Computed values

- FeSnF$_{6}$ in R$\bar{3}$: LDA+U (remark: doubtful: the run may have ended in a false, metastable or unconverged electronic or spin state) near-Fermi-level density of states (DOS, window half-width ≈ 0.2 eV) 0.589 states/eV per atom, spin polarization ratio near the Fermi energy -94.27 %
- TiTaW$_{4}$ in Cmmm: optB88-vdW near-Fermi-level density of states (DOS, window half-width ≈ 0.2 eV) 0.681 states/eV per atom
- IrAl4 in R-3m: r2SCAN+rVV10 near-Fermi-level density of states (DOS, window half-width ≈ 0.2 eV) 0.387 states/eV per atom
- Ni$_{5}$As in Cmmm: rev-vdW-DF2 near-Fermi-level density of states (DOS, window half-width ≈ 0.2 eV) 1.319 states/eV per atom, spin polarization ratio near the Fermi energy -13.04 %, largest on-site spin moment 0.081 μ_B
- TaSi in P-6m2, on the lattice of TaAs: DFT-LDA near-Fermi-level density of states (DOS, window half-width ≈ 0.2 eV) 1.104 states/eV per atom, ⟨v$_{F}$⟩ 2.926 10⁵ m/s
- face-centered cubic Pd, under biaxial strain of +1.5% in the (111) plane, other dimensions fixed: r²SCAN near-Fermi-level density of states (DOS, window half-width ≈ 0.2 eV) 2.210 states/eV per atom, ⟨v$_{F}$⟩ 2.850 10⁵ m/s, intraband plasma frequency ω$_{p}$ (isotropic average) 7.149 eV, Drude ħω_p (ab-plane component) 7.059 eV, intraband plasma frequency ω$_{p}$ (E ∥ c) 7.324 eV, ⟨ρλ⟩ (orientational average) 4.569 10⁻¹⁶ Ω m² [observed: unstrained Pd (Fm-3m): plasma energy 5.5 eV, plasma energy 5.46 eV (Drude fit by eye to infrared optical constants)]
- NiCu$_{4}$ in I4/m: HSE near-Fermi-level density of states (DOS, window half-width ≈ 0.2 eV) 0.291 states/eV per atom
- GaB$_{2}$Sb$_{3}$ in P3m1: DFT-LDA near-Fermi-level density of states (DOS, window half-width ≈ 0.2 eV) 0.093 states/eV per atom
- ScPtP in P$\bar{6}$m2: HSE near-Fermi-level density of states (DOS, window half-width ≈ 0.2 eV) 0.308 states/eV per atom, ⟨v$_{F}$⟩ 6.476 10⁵ m/s, G$_{Hill}$ 44.17 GPa, polycrystalline Young's modulus (Hill) 120.6 GPa, C$_{11}$ 279.5 GPa, C$_{12}$ 225.3 GPa
- MoPt in Pmma, +3.6% shear deformation between [010] and [001]: vdW-DF3-opt2 near-Fermi-level density of states (DOS, window half-width ≈ 0.2 eV) 0.746 states/eV per atom, ⟨v$_{F}$⟩ 3.707 10⁵ m/s, E$_{strained}$ − E$_{unstrained}$ 8.127 meV atom⁻¹, shear stress component 4.733 GPa
- CaCrF$_{6}$ in R$\bar{3}$m: r²SCAN (remark: doubtful: the run may have ended in a false, metastable or unconverged electronic or spin state) near-Fermi-level density of states (DOS, window half-width ≈ 0.2 eV) 0.562 states/eV per atom
- Ti$_{2}$ZrS$_{4}$Se$_{2}$ in P3m1: DFT-LDA near-Fermi-level density of states (DOS, window half-width ≈ 0.2 eV) 0.264 states/eV per atom
- Ge3C in R-3m, +2.4% biaxial strain in the (0001) plane: AM05 near-Fermi-level density of states (DOS, window half-width ≈ 0.2 eV) 0.068 states/eV per atom
- Zn3Si in Pmmm: DFT-LDA near-Fermi-level density of states (DOS, window half-width ≈ 0.2 eV) 0.306 states/eV per atom, ⟨v$_{F}$⟩ 12.60 10⁵ m/s, intraband plasma frequency ω$_{p}$ (isotropic average) 11.42 eV, ⟨ρλ⟩ (orientational average) 6.006 10⁻¹⁶ Ω m²
- Ti$_{4}$ZnInO$_{2}$ in P$\bar{6}$m2, (10$\bar{1}$0) biaxial strain, ε = +2.4%: vdW-DF3-opt1 near-Fermi-level density of states (DOS, window half-width ≈ 0.2 eV) 0.685 states/eV per atom, E$_{strained}$ − E$_{unstrained}$ 11.19 meV atom⁻¹, average in-plane normal stress (+ tensile, − compressive) 5.829 GPa
- InB$_{3}$As$_{2}$SbP in Pm: TASK near-Fermi-level density of states (DOS, window half-width ≈ 0.2 eV) 0.189 states/eV per atom
- PbMgBiH in P4/nmm, on the lattice of BaMgBiH: rSCAN near-Fermi-level density of states (DOS, window half-width ≈ 0.2 eV) 0.109 states/eV per atom
- Au$_{3}$CuAg$_{2}$ in C2/m: r2SCAN+SOC near-Fermi-level density of states (DOS, window half-width ≈ 0.2 eV) 0.257 states/eV per atom
- In$_{4}$NP$_{3}$ in R3m: DFT-LDA (remark: doubtful: the average over energy may be far from the value at the Fermi level itself, and can even change the other way) near-Fermi-level density of states (DOS, window half-width ≈ 0.2 eV) 0.068 states/eV per atom
- GeSi$_{6}$C in R3m, uniaxial strain ∥ [1$\bar{1}$00]: +0.8%: HSE near-Fermi-level density of states (DOS, window half-width ≈ 0.2 eV) 0.020 states/eV per atom, E$_{strained}$ − E$_{unstrained}$ 0.595 meV atom⁻¹, longitudinal stress in uniaxial tension (+) or compression (−) 1.339 GPa
- Mo$_{2}$RhCu in Pmmm: HSE near-Fermi-level density of states (DOS, window half-width ≈ 0.2 eV) 0.537 states/eV per atom, ⟨v$_{F}$⟩ 5.362 10⁵ m/s
- Rh$_{3}$Pt in I4/mmm: TM near-Fermi-level density of states (DOS, window half-width ≈ 0.2 eV) 1.476 states/eV per atom, ⟨v$_{F}$⟩ 4.224 10⁵ m/s
- TiIrCoAl in F-43m, at 4 GPa: WC (remark: doubtful: the average over energy may be far from the value at the Fermi level itself, and can even change the other way) near-Fermi-level density of states (DOS, window half-width ≈ 0.2 eV) 0.382 states/eV per atom, spin polarization ratio near the Fermi energy 72.96 %
- Li$_{5}$Ni in P$\bar{6}$2m, same cell size and shape as Li$_{5}$Pd: HSE near-Fermi-level density of states (DOS, window half-width ≈ 0.2 eV) 0.315 states/eV per atom
- Ru$_{2}$Ge in Fm$\bar{3}$m: HSEsol near-Fermi-level density of states (DOS, window half-width ≈ 0.2 eV) 0.886 states/eV per atom, ⟨v$_{F}$⟩ 6.760 10⁵ m/s
- Y$_{2}$RuZn$_{2}$ in I4/mmm, same cell size and shape as Sc$_{2}$RuZn$_{2}$: optB88-vdW near-Fermi-level density of states (DOS, window half-width ≈ 0.2 eV) 0.418 states/eV per atom
- Pb$_{2}$IrO$_{3}$ in Immm: HSE near-Fermi-level density of states (DOS, window half-width ≈ 0.2 eV) 0.226 states/eV per atom
- TiCuCoAl in F$\bar{4}$3m, same cell size and shape as TiIrCoAl: r²SCAN near-Fermi-level density of states (DOS, window half-width ≈ 0.2 eV) 0.515 states/eV per atom, ⟨v$_{F}$⟩ 3.658 10⁵ m/s, spin polarization ratio near the Fermi energy -40.58 %, largest on-site spin moment 1.464 μ_B
- orthorhombic Cu$_{3}$Ge: MS0 near-Fermi-level density of states (DOS, window half-width ≈ 0.2 eV) 0.269 states/eV per atom
- TaPt2 in Immm: PBEsol+SOC near-Fermi-level density of states (DOS, window half-width ≈ 0.2 eV) 0.536 states/eV per atom, ⟨v$_{F}$⟩ 5.724 10⁵ m/s
- Ti$_{2}$MoAlN$_{2}$ in Imm2, at a pressure of 16 GPa: GGA-PBEsol near-Fermi-level density of states (DOS, window half-width ≈ 0.2 eV) 0.606 states/eV per atom
- MgLaPd$_{2}$Si in I$\bar{4}$m2, same cell size and shape as MgLaPd$_{2}$Ga: MS2 near-Fermi-level density of states (DOS, window half-width ≈ 0.2 eV) 0.716 states/eV per atom